DFT results

Cd<sub>4</sub>HgS<sub>5</sub> [#44] (biaxially strained by +3% in the (001) plane) was studied in Stillinger-Weber (force field) (remark: without LO-TO splitting), where its top optical phonon equals 374 cm⁻¹.

Within SevenNet-0 (machine-learned potential), MgHg<sub>3</sub>S<sub>3</sub>Se [#6] (biaxially strained by -1% in the (001) plane) is found to have an energy relative to the unstrained cell of 0.992 meV/atom and a mean in-plane stress, positive in tension of -0.597 GPa.

Zr3CN2 [Immm] (+2% uniaxial strain along [001]) was studied in revTPSS, where its density of states within about 0.2 eV of the Fermi level equals 0.281 states/eV per atom.

Within PBE, Zr3S4 [Cmmm] (-3% biaxial strain in the (100) plane) is found to have a lattice constant a of 7.596 Å, a lattice constant b of 9.891 Å, a lattice constant c of 3.555 Å, a density of 4.997 g/cm³, a mean distance to the nearest neighbour of 2.531 Å and a shortest distance from Zr to its first shell of neighbours of 2.473 Å.

MgSnO<sub>2</sub> [#6] (under 7.5 GPa) was studied in PBE+D3(BJ), where its volume equals 14 Å³ per atom.

CrCuSeTe [P3m1] (+1.6% uniaxial strain along [0001], other dimensions held) was studied in PBEsol, where its mean distance to the nearest neighbour equals 2.640 Å, its shortest distance from Te to its first shell of neighbours equals 2.719 Å and its longest distance from Te to its first shell of neighbours equals 2.725 Å.

Within EAM (force field), PtPdAu<sub>2</sub> [#10] is found to have a volume of 16 Å³ per atom.

TaWCo6 [P4/mmm] (-3.6% uniaxial strain along [110]) was studied in PBE, where its lattice constant a equals 3.553 Å, its lattice constant c equals 7.346 Å, its density equals 12.87 g/cm³, its mean distance to the nearest neighbour equals 2.463 Å, its shortest distance from Ta to its first shell of neighbours equals 2.463 Å and its longest distance from Ta to its first shell of neighbours equals 2.586 Å.

Within SCAN, cubic perovskite MgTiO<sub>3</sub> (remark: without LO-TO splitting) is found to have a top optical phonon of 653 cm⁻¹. In experiments on MgTiO3 (R-3), the highest zone-centre phonon is 714 cm⁻¹ (powder, 293 K, Raman spectroscopy).

Within PBE, TiTaPt<sub>2</sub>Si<sub>4</sub> [#10] is found to have an energy of formation of -0.5 eV per atom.

Al5AsSb4 [P4/mmm] was studied in LDA, where its volume equals 20 Å³ per atom.

Within PET-OMat-S (machine-learned potential), SnGe<sub>3</sub>O<sub>8</sub> [#148] is found to have a volume of 10 Å³ per atom.

Na<sub>4</sub>SSe [#123] (biaxially strained by -1% in the (001) plane) was studied in LDA, where its energy relative to the unstrained cell equals 0.713 meV/atom and its mean in-plane stress, positive in tension equals -0.623 GPa.

TaMoN2 [P4/mmm] was studied in PBE, where its density of states within about 0.2 eV of the Fermi level equals 0.562 states/eV per atom.

Zn<sub>3</sub>P<sub>2</sub>O<sub>8</sub> [#15] (uniaxially strained by +0.8% along [010]) was studied in PET-OMat-S (machine-learned potential), where its energy relative to the unstrained cell equals 0.176 meV/atom and its uniaxial stress, positive in tension equals 0.531 GPa.

Within PBEsol, ScInAl<sub>2</sub>N<sub>4</sub> [#82] is found to have a static permittivity of 11.

ZnNiPCl [#119] (under 6 GPa) was studied in r2SCAN, where its density of states within about 0.2 eV of the Fermi level equals 0.507 states/eV per atom.

Within LDA, InAl5P6 [Cm] is found to have a hole mass (harmonic mean over directions) of 0.317 m_e.

Ag<sub>4</sub>CuAuIn<sub>2</sub> [#25] (keeping the Ag<sub>4</sub>CuNiIn<sub>2</sub> lattice) was studied in WC, where its calculated band gap equals 0.0 eV.

Within LDA, W2Ta2Ge3Si5 [Pm] is found to have a density of states within about 0.4 eV of the Fermi level of 0.254 states/eV per atom.

WMoSe3Te [P3m1] (-2.25% uniaxial strain along [1-100]) was studied in GW (G0W0@LDA) (remark: doubtful), where its calculated band gap equals 0.3 eV.

AgBiGe<sub>2</sub>P<sub>4</sub> [#82] (biaxially strained by -1% in the (001) plane) was studied in LDA, where its density of states within about 0.2 eV of the Fermi level equals 0.184 states/eV per atom, its energy relative to the unstrained cell equals 0.854 meV/atom and its mean in-plane stress, positive in tension equals -0.625 GPa.

WMo<sub>3</sub>Se<sub>3</sub>S<sub>3</sub>Te<sub>2</sub> [#6] (biaxially strained by +4.5% in the (001) plane) was studied in PBE+D3(BJ), where its volume equals 21 Å³ per atom.

HfZrTi<sub>2</sub>O<sub>8</sub> [#12] was studied in PBE, where its shortest distance from Hf to its first shell of neighbours equals 2.067 Å and its longest distance from Hf to its first shell of neighbours equals 2.111 Å.

Within PET-OMAD-S (machine-learned potential), HfTiWN<sub>3</sub> [#156] is found to have a volume of 10 Å³ per atom.

FePtNi [#156] (biaxially strained by -2% in the (0001) plane) was studied in PET-OMat-S (machine-learned potential), where its energy relative to the unstrained cell equals 14.36 meV/atom and its mean in-plane stress, positive in tension equals -9.159 GPa.

Within GFN1-xTB (tight binding), SnGe [#24] (biaxially strained by -0.8% in the (001) plane) is found to have a volume of 28 Å³ per atom.

Within LDA, VSe<sub>2</sub> [#205] (remark: doubtful: it includes the strain energy of another functional's geometry) is found to have an energy relative to the octahedral (1T) structure of 291.5 meV/atom.

An atomically thin sheet of AlSe (uniaxial Δa/a<sub>0</sub> = +1.5%, with a the shortest lattice vector) was studied in r2SCAN, where its lattice constant a equals 3.820 Å, its lattice constant b equals 9.968 Å, its mean distance to the nearest neighbour equals 2.461 Å, its height between the outermost atoms equals 3.154 Å, its shortest distance from Se to its first shell of neighbours equals 2.461 Å and its longest distance from Se to its first shell of neighbours equals 2.476 Å.

Within PBEsol, PdNi<sub>6</sub>Al [#123] is found to have a volume of 11 Å³ per atom.

Li4Cl3Br [Cmmm] (-2% uniaxial strain along [100]) was studied in vdW-DF2, where its volume equals 19 Å³ per atom.

Within CHGNet 0.3.0 (machine-learned potential), GeSi<sub>7</sub> [#38] (uniaxially strained by -0.5% along [001]) is found to have a volume of 21 Å³ per atom.